First-principles data

cotunnite-type PbBr2 was studied in rVV10, where its E_form equals -0.93 eV atom⁻¹. When it is measured, the formation enthalpy is -66.2 kcal/mol (PbCl2 type, 298 K). V2AlC MAX phase was studied in r2SCAN+D3, where its atomic volume equals 11.6 Å³ per atom. L21 Ru2TiGe was studied in AM05, where its a-axis length equals 6.003 Å. Experimentally, it has a = 6.034 Å (polycrystal, 300 K, powder X-ray diffraction). Within BLYP, D019 Mg0.75Cd0.25 is found to have an E_form of -0.08 eV atom⁻¹. When it is measured, the formation enthalpy is -22.6 kJ/mol for Mg3Cd (298 K).